formula; symmetry; case; measured; theory; remark; result
Cd₂HgZnS₄; R3m; under uniaxial strain of +1% in the [1-100] direction; -; DFT-HSE06; -; calculated band-gap energy 1.55 eV
TaGaP; P4/nmm; -; -; r2SCAN+SOC; -; ΔE_f -0.50 eV per atom
ZrIr2Zn; P4/mmm; -; -; MACE-MPA-0 (machine-learned potential); -; ΔE_f -0.65 eV per atom
Ru₂Cu; R32; fixed Ru₂Pt cell; -; WC; -; near-Fermi-level density of states (DOS, window half-width ≈ 0.2 eV) 1.446 states/eV per atom
Ga₂AlP₃; P3m1; (0001)-plane biaxial strain: -1%; -; PBEsol+D3(BJ); -; "elastic strain energy 2.605 meV/atom; average in-plane normal stress (+ tensile, − compressive) -2.048 GPa"
CuSnBi; F-43m; pressurized to 3 GPa; -; GAM; -; V/N 24.8 Å³ per atom
Sn₄Se₃Te; Cmmm; -; -; DFT-r2SCAN; -; ΔE_f -0.36 eV per atom
Na₂AgAsO₄; I-4; -; -; MACE-MPA-0 (machine-learned potential); -; V/N 15.0 Å³ per atom
RbNbTe3; Cmc21; -; -; DFT-HSE06; -; calculated band-gap energy 0.00 eV
SrMgSe2; R-3m; +1.5% biaxial strain in the (0001) plane, other dimensions held; -; vdW-DF3-opt1; -; "elastic strain energy 4.065 meV/atom; average in-plane normal stress (+ tensile, − compressive) 1.773 GPa"
Ti₂NbAl₃; P-3m1; -; -; mBEEF; -; ΔE_f -0.30 eV per atom
HfV₂C₂; R-3m; -; -; vdW-DF-cx; -; V/N 11.5 Å³ per atom
Fe₂NiRu₅; I4/mmm; -; -; DFT-PBEsol; -; bulk modulus 319 GPa
Sn₂S₃Te; P-3m1; (0001)-plane biaxial strain: -0.5%; -; r2SCAN+D3(BJ); -; "elastic strain energy 0.548 meV/atom; average in-plane normal stress (+ tensile, − compressive) -0.689 GPa"
CuAuTe₂; P3m1; -; -; HSEsol+SOC; -; calculated band-gap energy 0.00 eV
RbKO₂; C2/c; under uniaxial strain of +2.25% in the [001] direction, other dimensions fixed; -; PET-MAD-S 1.6+D3(BJ) (machine-learned potential); without LO-TO splitting; maximum zone-center phonon frequency (no LO-TO splitting) 871 cm⁻¹
HfC₂; P6/mmm; -; -; DFT (LDA); -; "near-Fermi-level density of states (DOS, window half-width ≈ 0.2 eV) 0.280 states/eV per atom; mean Fermi velocity ⟨v_F⟩ 8.550 10⁵ m/s"
CaGeP₂; I-42d; -; -; DSH; -; calculated lowest direct bandgap 2.397 eV
MnNi₃Ga₂; P-3m1; (0001)-plane biaxial strain: +1.5%; -; SevenNet-0 (machine-learned potential); -; lowest optical phonon frequency at Γ (imaginary shown as negative) 65.40 cm⁻¹
Na2AsPS4; P1; +2% uniaxial strain along [001], other dimensions held; -; DFT-PBEsol; -; "elastic strain energy 0.735 meV/atom; uniaxial stress (tension positive) 0.509 GPa"
ZnCdSSe; Cm; (001)-plane biaxial strain: +0.5%; Cd0.5Zn0.5S0.5Se0.5 (wurtzite, P63mc): band gap 2.45 eV (film, 300 K, optical transmission); BLYP+D3(BJ); -; calculated band-gap energy 1.17 eV
Zr4AsP3Te2Se2; P1; -; -; DFT-HSE06; -; mixing enthalpy with respect to Imm2 Zr₂As₂TeSe and Imm2 Zr₂P₂TeSe 2.445 meV/atom
Ag₂Zn₃; R-3m; -; -; DFT-HSE06; -; near-Fermi-level density of states (DOS, window half-width ≈ 0.2 eV) 0.192 states/eV per atom
WPt₂Ni; I4/mmm; -; -; DFT-HSE06; -; "near-Fermi-level density of states (DOS, window half-width ≈ 0.2 eV) 0.443 states/eV per atom; mean Fermi velocity ⟨v_F⟩ 4.620 10⁵ m/s"
Pt; I4/mmm; -; -; DFT-PBEsol; -; "in-plane ρλ product 4.075 10⁻¹⁶ Ω m²; product of resistivity and electron mean free path along the c direction 3.397 10⁻¹⁶ Ω m²; ΔE vs. FCC 10.23 meV/atom"
VRuCo₂; P4/mmm; -; -; DFT-r2SCAN; -; Debye temperature from elastic constants 576.7 K
Cs₅HBr₂F₂; C2/m; -; -; DFT-PBEsol; -; "G_VRH 6.51 GPa; polycrystalline Young's modulus (Hill) 16.80 GPa; highest Gamma-point phonon wavenumber of the calculated cell 579.2 cm⁻¹; Poisson's ratio (Voigt–Reuss–Hill average) 0.290; longitudinal sound velocity v_l (polycrystalline) 2.304 km s⁻¹; polycrystalline transverse sound velocity 1.252 km s⁻¹"
Y₃Au₂Ga; P4/mmm; -; -; DFT-HSE06; -; calculated band-gap energy 0.00 eV
CaPb₂I₆; C2/m; -; -; rVV10; -; V/N 42.0 Å³ per atom
InTaO4; I41/a; on the lattice of BiTaO4; -; GW (G0W0 from HSE06); -; calculated lowest direct bandgap 4.075 eV
CoIr3Sb4S4; R3; -; -; BLYP+U; -; electron effective mass m* 0.54 m0
TaW2N3; P63mc; -; -; DFT-r2SCAN; -; V/N 12.1 Å³ per atom